DFT results

EAM (force field) predicts that tetragonal Ni3Pd (space group I4/mmm, tetragonal) has a volume of 12 Å³ per atom. HSE06 gives orthorhombic Co2ZnSi (space group Cmmm, orthorhombic) a volume of 11 Å³ per atom. r2SCAN gives monoclinic Pd3LiAg2O6 (space group P2/m, monoclinic) a volume of 13 Å³ per atom. PET-OMAD-S+D3(BJ) (machine-learned potential) gives Li5NbO5 (space group C2/m) a volume of 9 Å³ per atom. r2SCAN gives tetragonal MgLaAl2 (space group P4/mmm, tetragonal) a volume of 24 Å³ per atom. r2SCAN+SOC gives MoVB4 (space group Immm) a volume of 8 Å³ per atom. r2SCAN gives Sn5Ge3Si2 (space group R3m) a volume of 28 Å³ per atom. PBEsol gives InGaAl3As5 (space group Imm2) a volume of 24 Å³ per atom. PET-OMat-S (machine-learned potential) gives tetragonal Sc2HfPd (space group P4/mmm, tetragonal) a volume of 21 Å³ per atom. PBEsol predicts that Sr2TiSnO6 (space group I4/m) has a volume of 12 Å³ per atom. BEEF-vdW predicts that orthorhombic RuPtAgAl3 (space group Amm2, orthorhombic) has a volume of 15 Å³ per atom. HSE06 predicts that Hf4PtCo (space group P4/mmm) has a volume of 19 Å³ per atom. HSE06+D3(BJ) predicts that rhombohedral Sr3Bi2Se4Te2 (space group R-3m, rhombohedral) has a volume of 30 Å³ per atom. r2SCAN+D3(BJ) predicts that orthorhombic AgNCO (space group Cmcm, orthorhombic) (+2% isotropic strain within the (100) plane) has a volume of 15 Å³ per atom. r2SCAN gives 8H-ZnS (pressurized to 6 GPa) a volume of 18 Å³ per atom. Experiment gives ZnS (8-layer polytype, P63mc) at ambient pressure a volume of 19.71 Å³/atom (diffraction). r2SCAN predicts that monoclinic La3Y3Bi3Te2Se (space group Cm, monoclinic) has a volume of 32 Å³ per atom. r2SCAN gives In3GaN2Sb2 (space group Cm) a volume of 22 Å³ per atom. r2SCAN predicts that CuPt-ordered Ga2AsSb has a volume of 26 Å³ per atom. PBEsol gives orthorhombic CaMg2Se3 (space group Immm, orthorhombic) a volume of 22 Å³ per atom. AM05 predicts that rhombohedral HgPbF6 (space group R-3, rhombohedral) has a volume of 15 Å³ per atom. HSE06 predicts that tetragonal HgTe (space group P4_2/mnm, tetragonal) (+1.5% isotropic strain within the (001) plane) has a volume of 38 Å³ per atom. When unstrained HgTe (F-43m) is measured, the volume is 33.70 Å³/atom (diffraction). r2SCAN predicts that tetragonal KNa2AsS4 (space group I-42m, tetragonal) has a volume of 26 Å³ per atom. PBEsol gives monoclinic ScW5 (space group P2/m, monoclinic) a volume of 16 Å³ per atom. MS2 predicts that alpha-CaF2 has a volume of 14 Å³ per atom. As measured, it has a volume of 13.59 Å³/atom (298 K, diffraction). PBEsol gives orthorhombic Y2RuNiZn (space group Imm2, orthorhombic) (+1% isotropic strain within the (001) plane) a volume of 19 Å³ per atom. HISS predicts that cubic CaAgAuIn (space group F-43m, cubic) has a volume of 22 Å³ per atom. HSE06 gives rhombohedral FePd3 (space group R-3m, rhombohedral) a volume of 14 Å³ per atom. rVV10 predicts that monoclinic Ca2CdIBr5 (space group Cm, monoclinic) (uniaxially strained by +1.2% along [010]) has a volume of 33 Å³ per atom. HSE06 predicts that orthorhombic YNiB2 (space group Amm2, orthorhombic) has a volume of 14 Å³ per atom. r2SCAN+D3(BJ) predicts that trigonal WMo3Se4Te4 (space group P3m1, trigonal) has a volume of 23 Å³ per atom. HSE06 gives trigonal ZnHgTe2 (space group P3m1, trigonal) a volume of 32 Å³ per atom. PBEsol gives trigonal YAlN2 (space group P3m1, trigonal) a volume of 14 Å³ per atom.